Ba5C2F2 (space group P21/m, No. 11)
functional: r²SCAN
volume per atom: 34.4 Å³ per atom

ZnAl2Se4 (space group P-42c, No. 112)
functional: r²SCAN
volume per atom: 28.4 Å³ per atom
expt.: ZnAl2Se4 (I-4): volume = 23.58 Å³/atom (diffraction)